When TiO2 (P42/mnm) is measured, the volume is 10.41 Å³/atom (diffraction). When titanium(IV) oxide (TiO2) in P3_221, No. 154 is calculated with SevenNet-0+D3(BJ) (machine-learned potential), the atomic volume is 16.8 Å^3/atom.

When a two-dimensional crystal of nickelous oxide (NiO) (-2% biaxial strain in its plane) is calculated with DFT-HSE06 (remark: doubtful: the cells may be in different spin or electronic states, so their differences needn't come from the stated change), the largest atomic spin magnetic moment is 0.000 μ_B.

We ran PET-OMAD-S (machine-learned potential) on CuAu-ordered CGSe and found that its total energy with respect to the I-42d-ordered phase is 8.183 meV atom⁻¹.

We ran PBE+D3(BJ) on V2S3Te in P3m1, No. 156 and found that its E_form is -0.81 eV per atom.

We ran DFT-r2SCAN on ScTaPd2Ga2 in Pmc2_1, No. 26 and found that its density of states within about 0.4 eV of the Fermi energy is 0.630 states/eV per atom.

When MnO (Fm-3m) is measured, the volume is 10.97 Å³/atom (diffraction). We ran PBEsol+U on manganous oxide (MnO) in R-3m, No. 166 and found that its atomic volume is 10.8 Å^3/atom.

When Ge2Sc2Te5 in P-3m1, No. 164 (+2% uniaxial strain along [1-100]) is calculated with HSEsol, the theoretical E_g^dir is 1.036 eV.

We ran WC on NbSiC2 in P3m1, No. 156 and found that its density of states within about 0.2 eV of the Fermi energy is 0.254 states/eV per atom.

We ran DFT-PBE on Hg3BN3 in P4/mmm and found that its density of states within about 0.2 eV of the Fermi energy is 0.209 states/eV per atom.

When Mg2CdHgTe4 in Cm, No. 8 (-1.5% biaxial strain in the (001) plane) is calculated with MACE-MPA-0 (machine-learned potential), the energy difference ΔE with respect to the unstrained lattice is 2.357 meV atom⁻¹ and the average in-plane stress (σ_xx + σ_yy)/2 (tensile > 0) is -0.711 GPa.

When copper(I) orthovanadate (Cu3VO4) in I-42m, No. 121 (at 4 GPa) is calculated with AM05, the atomic volume is 11.1 Å^3/atom.

We ran MACE-MPA-0 (machine-learned potential) on InGaAl2AsSb3 in Pm, No. 6 (-1% uniaxial strain along [010]) and found that its atomic volume is 29.5 Å^3/atom.

When Ru2Rh3CoAl6 in Pmmm (-3% uniaxial strain along [001]) is calculated with DFT-PBE, the atomic volume is 13.0 Å^3/atom.

When Cu5NiSn2 in Amm2 is calculated with DFT-PBEsol, the E_form is -0.06 eV per atom.

When full-Heusler MoCo2Ge is calculated with DFT-r2SCAN (remark: doubtful), the E_form is 0.03 eV per atom.

We ran RPBE on K2TaNbO6 in R3m and found that its CBM effective mass is 0.79 m_e.

When GdCu in Pm-3m, No. 221 is calculated with DFT-r2SCAN (remark: doubtful), the density of states within about 0.2 eV of the Fermi energy is 0.776 states/eV per atom and the near-E_F spin polarization is 12.59 %.

We ran DFT (LDA) on HgCdSTe in R3m and found that its atomic volume is 28.8 Å^3/atom.

We ran DFT-r2SCAN on NaCo2SbO4 in P4/nmm and found that its largest atomic spin magnetic moment is 2.560 μ_B.

We ran DFT-PBE on TiNbN2 in P4/mmm, No. 123 (-1.5% biaxial strain in the (001) plane) and found that its density of states within about 0.2 eV of the Fermi energy is 0.464 states/eV per atom, its average Fermi velocity is 7.668 10⁵ m/s, its energy difference ΔE with respect to the unstrained lattice is 10.49 meV atom⁻¹ and its average in-plane stress (σ_xx + σ_yy)/2 (tensile > 0) is -10.76 GPa.

When TaNbC2 in P4/mmm, No. 123 (+1.5% uniaxial strain along [110], other dimensions held) is calculated with DFT-PBEsol, the lowest optical-branch frequency at the BZ center (negative for an imaginary mode) is 173.3 cm-1.

When R8 Ge in R-3 (-2.25% biaxial strain in the (11-20) plane) is calculated with PET-OMat-S (machine-learned potential), the energy difference ΔE with respect to the unstrained lattice is 7.635 meV atom⁻¹ and the average in-plane stress (σ_xx + σ_yy)/2 (tensile > 0) is -2.571 GPa.

When MoNi in P4/mmm, No. 123 is calculated with PET-OMat-S (machine-learned potential), the lowest optical-branch frequency at the BZ center (negative for an imaginary mode) is 176.2 cm-1.

We ran DFT-HSE06 on CsRbTeI6 in F-43m, No. 216 and found that its theoretical E_g^dir is 2.183 eV.